CdMnTe2 (P-3m1, No. 164) by DFT (PBEsol) (remark: not the ground state) -> net magnetic moment 1.22 μB/atom
AgSb (P4/mmm, No. 123) by DFT (r2SCAN) -> density of states within about 0.4 eV of the Fermi level 0.390 states/eV per atom
Nb2SbO7F (Amm2) by DFT (PBE) (remark: doubtful: the cell and its end members may not have kept one structure) -> energy of mixing from Sb3O7F and Nb3O7F in the Cmmm structure 24.16 meV/atom
HfGe3Si4O16 (P1, No. 1) by DFT (PBEsol) -> mean distance from Ge to its 4 nearest neighbours 1.751 Å
MnBi2Te4 (R-3m, No. 166), ultrathin sheet, 1 layer by PET-OMat-S+D3(BJ) (machine-learned potential) -> cleavage energy 0.41 J/m2
ordered Sn0.5Ge0.25Si0.25O2 (C2, No. 5) by DFT (r2SCAN) -> lattice constant a 7.059 Å, lattice constant b 7.083 Å, lattice constant c 7.587 Å
KSn2Cl5 (Fmmm), neutral Cl vacancy (1-fold site), 32-atom cell by DFT (r2SCAN) -> net spin moment of the cell 1 μB, largest spin moment on one atom 0.135 μB
ScGa2AlN4 (P-42m), Si substituting for Ga, 1 in 8 by DFT (PBEsol) -> calculated widest gap near the Fermi level 2.522 eV, calculated gap between filled and empty levels 0.000 eV
Pt2Ga3(0001) surface (P-3m1, No. 164), 21.0 Å film by DFT (r2SCAN) -> work function 4.50 eV
Ge3N4 (I-43d), neutral N vacancy, 28-atom cell, Ge-rich by PBEsol+D3 (remark: doubtful: it includes the strain energy of another functional's geometry) -> formation energy 2.40 eV
BaZrO3 (Imma) by rigid-ion Morse (force field) -> volume 14.8 Å³/atom; vs expt.: BaZrO3 (Pm-3m): volume = 14.73 Å³/atom (diffraction)
LaAlO3 (C2/m, No. 12) by DFT (PBEsol) -> volume 14.0 Å³/atom; vs expt.: LaAlO3 (Pm-3m): volume = 11.11 Å³/atom (diffraction)
B19 TiAu (Pmma), (110) surface, 4.9 Å film by RPBE -> net magnetic moment 0.51 μB/atom
ordered In0.5Ga0.5S0.5Se0.5 (R3m, No. 160), ultrathin sheet, 3 layers by optB86b-vdW (remark: doubtful) -> electron affinity 4.26 eV
NaFeAs (P4/nmm) by DFT (PBE) (remark: doubtful) -> density of states within about 0.2 eV of the Fermi level 0.505 states/eV per atom
Bi2OS2 (P4/nmm), sheet, 2 layers by HSE06@PBE -> calculated smallest direct gap 1.071 eV; vs expt.: bulk Bi2OS2 (tetragonal layered, CeOBiS2 type, P4/nmm): band gap = 0.99 eV (powder, diffuse reflectance)
rock salt CsI(001) surface, 15.6 Å film by r²SCAN+D4 (remark: doubtful: it includes the strain energy of another functional's geometry) -> surface energy 0.10 J/m2
RuNiGe2(110) surface (P4/mmm, No. 123), 6.4 Å film by PET-OMat-S (machine-learned potential) -> surface energy 0.70 J/m2
rock-salt ZrC (Fm-3m) by DFT (PBEsol) -> volume 12.7 Å³/atom; vs expt.: volume = 12.98 Å³/atom (298 K, diffraction)
LaSO(110) surface (Cmce, No. 64), 10.7 Å film by HSE06@PBE -> electron affinity 1.33 eV
Ga2PSb (R3m), (11-20) surface, 4.1 Å film by DFT (PBE) -> mean distance to the nearest neighbour 2.405 Å, distance between the film's outermost nuclei 2.999 Å, shortest distance between two atoms 2.319 Å
RuNiSi2(001) surface (P21, No. 4), 13.7 Å film by DFT (PBEsol) -> surface energy 2.14 J/m2
KCoO2 (I-4, No. 82) by DFT (PBE) -> lattice constant a 5.764 Å, lattice constant c 7.278 Å
YTaO4(100) surface (P21, No. 4), 5.1 Å film by HSE06@PBE -> calculated band gap 4.70 eV; vs expt.: bulk YTaO4 (phase not stated): optical gap = 5.0 eV (luminescence excitation spectrum)
RbAsF6 (R-3), (11-20) surface, 11.7 Å film by RPBE -> ionization energy 9.22 eV
GeSiN2O (P21, No. 4), S_N center (next to 1 Ge and 2 Si), 8.33% S by DFT (PBE) -> calculated widest gap near the Fermi level 1.795 eV, calculated gap between filled and empty levels 0.767 eV
VSe2 (P-3m1, No. 164), Sb_Se center, under +1.5% of biaxial strain in the (0001) plane, 1 in 16 by DFT-LDA (remark: doubtful) -> net spin moment of the cell 1.646 μB
ordered Ba0.8Sr0.2(100) surface (I4/m, No. 87), 5.4 Å film by DFT (PBE) -> surface energy 0.61 J/m2
TaMo(100) surface (Cmmm, No. 65), 8.0 Å film by PET-OMAD-S (machine-learned potential) -> surface energy 3.35 J/m2
TiCu2(001) surface (Cmcm, No. 63), 10.9 Å film by DFT (r2SCAN) -> mean distance to the nearest neighbour 2.551 Å, distance between the film's outermost nuclei 8.874 Å, shortest distance between two atoms 2.532 Å
Mg2GaVP4 (I-4, No. 82), neutral antisite vanadium on the magnesium sublattice (site 1 of 2), 32-atom cell, from the pure elements by r²SCAN+D3(BJ)-ATM (remark: doubtful: it includes the strain energy of another functional's geometry) -> formation energy 1.12 eV
Si4H, sheet by hybrid DFT (HSE06) -> ionization energy 4.94 eV